r2SCAN gives a (311) slab of G-phase Zr6Pd16Si7 a γ_surf of 1.93 J/m^2. r²SCAN+rVV10 gives Cd16Te (space group P3) (no spin) a formation energy per atom of -0.01 eV per atom. r²SCAN+rVV10 gives a (110) slab of HgBe2Te3 (space group Pmn2_1) a γ_surf of 0.41 J/m^2. r²SCAN+U gives ordered Cs0.5Li0.5Ni6SbO9 (space group C2/m) a bulk modulus K of 94 GPa. r2SCAN gives Ba6NiBi2 (space group Amm2) a mass density of 5.63 g cm⁻³, an energy relative to competing phases of 122 meV atom⁻¹, an E_coh of 2.94 eV per atom and a DOS at the Fermi level of 0.25 per eV per atom. r2SCAN gives ordered CuIn0.4Al0.6O2 (space group C2/m) a mass density of 5.79 g cm⁻³, an energy relative to competing phases of 62 meV atom⁻¹ and an E_coh of 5.01 eV per atom. r2SCAN predicts that a (001) slab of LaYN2 (space group Pna2_1) (remark: may be polar) has a γ_surf of 1.01 J/m^2. r²SCAN+rVV10 gives K13Sc24S40 (space group Cm) a calculated bandgap of 0.00 eV. r2SCAN gives LuZr2NiPt2Sn2Bi (space group C222_1) an atomic volume of 21.6 Å³ per atom. the study of a defect (r²SCAN, against HSE06's band edges) gives Cu_i in thortveitite (Sc2Si2O7) (space group C2/m) a defect formation energy for a midgap Fermi level, minimized over the allowed atomic chemical potentials of 2.37 eV and an interstitial incorporation energy of copper from its elemental phase, with the Fermi level at the centre of the band gap of 2.37 eV. r2SCAN predicts that Sc8In23MoS47Cl (space group P1) has a mass density of 4.37 g cm⁻³, an energy relative to competing phases of 65 meV atom⁻¹, an E_coh of 3.99 eV per atom and a DOS at the Fermi level of 0.15 per eV per atom. r2SCAN gives Th2O2S (space group P-3m1) an elastic shear modulus of 66 GPa and an elastic modulus (E) of 172 GPa. the study of adsorption in the RPA (on RPBE's orbitals and structures) predicts that a (0001) slab of CoSn-type RhPb (sites: 2) has a RPA energy of CO bound to a single surface atom minus that at its lowest-energy other site of 0.53 eV. r2SCAN predicts that a (210) slab of ScHf2NbC3N (space group Pmma) has a γ_surf of 1.64 J/m^2. r²SCANh gives Mg14NiSn16SiP32 (space group P1) a mass density of 3.54 g cm⁻³ and an energy relative to competing phases of 34 meV atom⁻¹. r²SCAN+rVV10 gives NdRuSi (space group P4/nmm) (face: (0 0 1)) a relative area of the {001} form in the equilibrium morphology of 47 %. r2SCAN predicts that Sc3Zr4CuSi5AsS5 (space group Cmcm) has a bulk modulus K of 110 GPa. r2SCAN gives Sc3Zr3Ni2 (space group Pmc2_1) a formation energy per atom of -0.21 eV per atom. r2SCAN gives a (011) slab of Pb7PtTi16O40 (space group Amm2) a γ_surf of 0.53 J/m^2. r²SCAN+rVV10 gives HoErFeB6 (space group Pbam) a mass density of 8.36 g cm⁻³ and a DOS at the Fermi level of 0.123 per eV per atom. B3LYP gives Cu12SnSi5O18 (space group P1) (no spin) a formation energy per atom of -1.59 eV per atom. r2SCAN predicts that orthorhombic FeB4 has a formation energy per atom of -0.09 eV per atom. r²SCAN+rVV10 gives CaCoSc2SbI4 (space group R3m) a magnetic moment of 0.00 μ_B/atom. r2SCAN predicts that the (01-15) surface of Ca2Pd3Ag14 (space group R-3m) has a γ_surf of 1.05 J/m^2. r²SCAN+rVV10 predicts that Ba2ThSn2P4 (space group P-3m1) has a mass density of 5.64 g cm⁻³, an energy relative to competing phases of 24 meV atom⁻¹ and an E_coh of 4.59 eV per atom. r²SCAN+U ΔSCF, scaled to measurement predicts that CsBa2Sr2Ca2H5S4 (space group I4/mmm) has an est. first 4f-to-5d transition energy of Ce(III) in absorption of 2.14 eV. r2SCAN predicts that Zn3N2 (space group R-3m) has a formation energy per atom of -0.03 eV per atom. Experiment gives Zn3N2 (cubic D5_3 type, Ia-3) a formation enthalpy of -22.2 kJ/mol (298 K). r²SCAN+rVV10 gives Ag15GaRhSn7Se8S16 (space group P1) a largest atomic magnetic moment of 1.48 μ_B, a saturation magnetization of 0.00 T and a FM stabilisation energy against the most favourable competing order of -6 meV per magnetic atom. r²SCAN+rVV10 predicts that BaPdGa6 (space group P4/mmm) has an atomic volume of 19.9 Å³ per atom. r2SCAN gives Si9O4N6 (space group P21) a mass density of 2.66 g cm⁻³, an energy relative to competing phases of 75 meV atom⁻¹ and an E_coh of 5.93 eV per atom. r2SCAN predicts that ilmenite AgBiO3 has an atomic volume of 14.7 Å³ per atom. Experimentally, AgBiO3 (R-3) has a volume of 14.81 Å³/atom (diffraction). r2SCAN predicts that Ni3Pd (space group I4/mmm) has a formation energy per atom of 0.04 eV per atom.